TiMoCo6 (P-6m2, #187) was studied in r2SCAN, where its volume equals 11.1 Å³ per atom.

Within SevenNet-l3i5+D3(BJ) (machine-learned potential), In2AlAsSb2 (P3m1) (at 4 GPa) (remark: without LO-TO splitting) is found to have a top optical phonon of 375 cm⁻¹.

Within r2SCAN+D3(BJ), Hf3NbS8 (P2/m, #10) is found to have a shortest distance from Hf to its first shell of neighbours of 2.519 Å and a longest distance from Hf to its first shell of neighbours of 2.537 Å.

Within PBE, Tl3TaSe4 (I-43m, #217) is found to have a theoretical band gap of 2.23 eV.

Within SCAN, fcc Ir (Fm-3m) is found to have a density of states within about 0.2 eV of the Fermi level of 0.767 states/eV per atom, a mean Fermi velocity of 9.030 10⁵ m/s, a shear modulus (Hill average) of 269.8 GPa, a Young's modulus (Hill average) of 663.0 GPa, an elastic constant C11 of 721.4 GPa and an elastic constant C12 of 250.6 GPa. In the lab, Ir (Fm-3m) shows a shear modulus of 214 GPa, a Young's modulus of 510 GPa, a C11 of 580 GPa (single crystal, 300 K) and a C12 of 242 GPa (single crystal, 300 K).

Within PBEsol, InVCSn (P3m1) is found to have a net moment of 0.14 μB per atom.

Within MACE-MPA-0 (machine-learned potential), rutile-type MnF2 (ε_biax = +3.6% in the (001) plane, all other strains zero) (remark: not the ground state) is found to have an energy relative to the unstrained cell of 16.20 meV/atom and a mean in-plane stress, positive in tension of 4.838 GPa.

Within PBE0@PBE, Ga7AlP3As5 (Cm, #8) (ε_biax = +1.6% in the (001) plane, all other strains zero) is found to have a theoretical smallest direct gap of 2.155 eV.

Within r2SCAN, BiNbSe4 (Cmmm, #65) is found to have a density of states at the Fermi level of 0.201 states/eV per atom.

normal spinel CoGa2O4 (under uniaxial strain of -1% in the [110] direction) was studied in SevenNet-0+D3(BJ) (machine-learned potential), where its energy relative to the unstrained cell equals 0.500 meV/atom and its uniaxial stress, positive in tension equals -1.517 GPa.

Zr8C3N5 (C2/m, #12) (C2/m ordering, 54% unlike pairs) was studied in r2SCAN+rVV10, where its density of states within about 0.4 eV of the Fermi level equals 0.260 states/eV per atom and its energy relative to the Cm order equals -11.12 meV/atom.

Within HSE06, Ca2NH (P-3m1, #164) is found to have a theoretical smallest direct gap of 2.770 eV.

ordered Ge0.2Si0.8C (I-4m2, #119) (constrained to the PbSi4C5 lattice) was studied in PBE, where its theoretical band gap equals 1.65 eV.

Within r2SCAN, AlB2-type ZrB2 is found to have a volume of 10.3 Å³ per atom. In experiments on it, the volume is 10.18 Å³/atom (diffraction).

Cd2PdIn (F-43m) (on the lattice of Mg2PdIn) was studied in PBEsol, where its density of states within about 0.2 eV of the Fermi level equals 0.230 states/eV per atom and its mean Fermi velocity equals 12.75 10⁵ m/s.

NaCl-type KI was studied in optB88-vdW, where its volume equals 42.5 Å³ per atom. Experiment gives it a volume of 43.78 Å³/atom (diffraction).

Ga3AsSb2 (P3m1) (+1% biaxial strain in the (0001) plane) was studied in r2SCAN (remark: doubtful), where its density of states within about 0.2 eV of the Fermi level equals 0.020 states/eV per atom.

GeSi5 (Imm2, #44) was studied in CHGNet 0.3.0 (machine-learned potential) (remark: without LO-TO splitting), where its top optical phonon equals 388 cm⁻¹.

Within CHGNet 0.3.0 (machine-learned potential), MnCoNi2 (Pmmm, #47) (under uniaxial strain of +0.5% in the [001] direction) is found to have a volume of 11.1 Å³ per atom.

Co2PtNi (P4/mmm, #123) was studied in SevenNet-l3i5 (machine-learned potential), where its bulk modulus equals 226 GPa.

α-Ga2O3 (R-3c, #167) (pressure: 1.5 GPa) was studied in mBJ, where its theoretical smallest direct gap equals 4.833 eV. Measurements on Ga2O3 (α (corundum), R-3c) at ambient pressure find a smallest direct gap of 5.3 eV.

Within LDA, RuSe2 (Pnnm) is found to have a theoretical smallest direct gap of 1.093 eV.

ScNbN2I2 (P-6m2) (-1% uniaxial strain along [0001]) was studied in PBE+D3(BJ), where its volume equals 19.2 Å³ per atom.

Within RPBE, GeZrO3 (Pm-3m, #221) is found to have a volume of 14.4 Å³ per atom.

Within PBE, GaP (P6_3mc, #186) (constrained to the InP lattice) is found to have a mean distance to the nearest neighbour of 2.576 Å and a mean distance from the Ga site to its 4 nearest neighbours of 2.580 Å.

Pb2NbSnO6 (P4/mmm, #123) was studied in PBEsol, where its volume equals 13.5 Å³ per atom.

Within PBE, spinel LiTi2O4 is found to have a volume of 10.7 Å³ per atom. Experiment gives it a volume of 10.55 Å³/atom (diffraction).

Within rev-vdW-DF2, Sn4S2SeTe (Pm, #6) (-1% biaxial strain parallel to (001)) is found to have a theoretical smallest direct gap of 0.700 eV.

ordered Sc0.5Ga0.5N (P4/mmm, #123) (constrained to the ScInN2 lattice) was studied in PET-OMat-S (machine-learned potential), where its bulk modulus equals 105 GPa.

Within CHGNet 0.3.0 (machine-learned potential), Sc2RuFeO6 (R3, #146) is found to have a bulk modulus of 125 GPa.

Within r2SCAN, Sr3FeSi5O14 (P1, #1) is found to have a largest spin moment on one atom of 3.660 μB.

Within GFN1-xTB (tight binding), ordered AlP0.5As0.5 (Cm, #8) (+0.8% biaxial strain parallel to (001)) is found to have an energy relative to the unstrained cell of 1.197 meV/atom and a mean in-plane stress, positive in tension of 1.097 GPa.